{"formula": "trigonal Sc2O2Se", "sg": "P-3m1, no. 164", "case": "under uniaxial strain of -3% in the [0001] direction", "xc": "LC-ωPBE", "calculated minimum direct band gap [eV]": 7.772, "E(ε) − E(0) [meV atom⁻¹]": 8.854, "uniaxial stress (+ tensile, − compressive) [GPa]": -6.516}
{"formula": "monoclinic Y2Au2SO3", "sg": "Pm, no. 6", "xc": "DFT (PBEsol)", "average nearest-neighbor distance for oxygen atoms [Å]": 2.068, "average nearest-neighbor distance for sulfur atoms [Å]": 2.206}
{"formula": "monoclinic Sb2S2Te", "sg": "C2/m, no. 12", "xc": "TM", "remark": "doubtful", "electron band mass [m₀]": 0.17}
{"formula": "orthorhombic Mg4SSeTe2", "sg": "Amm2, no. 38", "xc": "PET-OMat-S (machine-learned potential)", "lowest zone-center optical phonon frequency (negative if imaginary) [cm⁻¹]": 36.97}
{"formula": "AlGa3GeO8", "sg": "Cm", "xc": "DFT (PBEsol)", "v_L (polycrystal) [km/s]": 7.235, "polycrystalline transverse sound velocity [km/s]": 3.958, "Debye temperature from elastic constants [K]": 597.6}
{"formula": "Cs2SrSn2SeS3", "sg": "Cm", "xc": "HSE06 hybrid DFT", "calculated electronic band gap [eV]": 1.38}
{"formula": "trigonal CaMn2P2", "sg": "P-3m1, no. 164", "case": "under uniaxial strain of -0.75% in the [0001] direction", "xc": "SevenNet-l3i5 (machine-learned potential)", "mean atomic volume [Å³ per atom]": 16.8}
{"formula": "tetragonal Cs2NiF5", "sg": "P4/mmm, no. 123", "case": "under uniaxial strain of -3.6% in the [001] direction", "xc": "PBEsol+U", "calculated electronic band gap [eV]": 1.42}
{"formula": "cubic NbRhPb", "sg": "F-43m, no. 216", "xc": "DD-PBE0", "calculated electronic band gap [eV]": 0.96}
{"formula": "rhombohedral LiFeF6", "sg": "R-3, no. 148", "case": "fixed LiOsF6 cell", "xc": "DFT (PBEsol)", "calculated electronic band gap [eV]": 1.60}
{"formula": "monoclinic CuAgN2C2O2", "sg": "C2/m, no. 12", "xc": "r2SCAN+rVV10", "remark": "doubtful: it includes the strain energy of another functional's geometry", "formation energy per atom [eV/atom]": 0.32}
{"formula": "rhombohedral V3Nb3Pt2", "sg": "R32, no. 155", "xc": "r2SCAN meta-GGA", "theoretical density [g/cc]": 10.97, "nearest-neighbor distance averaged over all atoms [Å]": 2.558, "lattice parameter a [Å]": 7.049, "unit cell dimension c [Å]": 8.670, "⟨d_NN⟩ (V site, 14-fold coordination) [Å]": 2.893}
{"formula": "orthorhombic Cd3Zn2Se2Te3", "sg": "Imm2, no. 44", "case": "biaxial ε_∥ = -1%, (010) plane", "xc": "r2SCAN meta-GGA", "E(ε) − E(0) [meV atom⁻¹]": 1.486, "average in-plane stress (tensile positive) [GPa]": -0.803}
{"formula": "K2PdPt2Te4", "sg": "Fmmm", "xc": "r2SCAN meta-GGA", "calculated electronic band gap [eV]": 0.55}
{"formula": "hexagonal LiBaSb", "sg": "P63/mmc, no. 194", "expt.": "volume = 31.22 Å³/atom (293 K, diffraction)", "xc": "PET-MAD-S 1.6 (machine-learned potential)", "mean atomic volume [Å³ per atom]": 32.0}
{"formula": "SrPb2SnO", "sg": "P4/mmm", "case": "on the lattice of Ba2SrSnO", "xc": "DFT-LDA", "remark": "without LO-TO splitting", "highest Γ-point phonon frequency [cm⁻¹]": 239}
{"formula": "rhombohedral Pb5Se4Te", "sg": "R-3m, no. 166", "case": "biaxial ε_∥ = +1%, (0001) plane", "xc": "HSE06 hybrid DFT", "remark": "without LO-TO splitting", "highest Γ-point phonon frequency [cm⁻¹]": 145}
{"formula": "tetragonal CdSnGe2As4", "sg": "I-4, no. 82", "xc": "DFT-LDA", "mean atomic volume [Å³ per atom]": 25.6}
{"formula": "tetragonal LaAgGa2Al", "sg": "I-4m2, no. 119", "xc": "TM", "formation energy per atom [eV/atom]": -0.55}
{"formula": "orthorhombic Mn4GaAl", "sg": "Cmmm, no. 65", "case": "biaxial ε_∥ = -3.6%, (001) plane", "xc": "DFT (PBEsol)", "remark": "without LO-TO splitting", "highest Γ-point phonon frequency [cm⁻¹]": 424}
{"formula": "rhombohedral PbHgZn2S4", "sg": "R3m, no. 160", "case": "fixed CdHgZn2S4 cell", "xc": "HSE06 hybrid DFT", "calculated minimum direct band gap [eV]": 2.128}
{"formula": "cubic Ir7Rh", "sg": "Fm-3m, no. 225", "xc": "DFT (PBEsol)", "polycrystalline Poisson's ratio ν (Hill average)": 0.240, "v_L (polycrystal) [km/s]": 5.676, "polycrystalline transverse sound velocity [km/s]": 3.319, "Debye temperature from elastic constants [K]": 455.0}
{"formula": "Rb4SSe", "sg": "R-3m", "case": "on the lattice of K4SSe", "xc": "ωB97X", "calculated electronic band gap [eV]": 7.11}
{"formula": "orthorhombic TaMoAs2", "sg": "Imm2, no. 44", "case": "biaxial ε_∥ = -2%, (100) plane", "xc": "DFT (PBEsol)", "room-temperature resistivity [uOhm cm]": 25.6}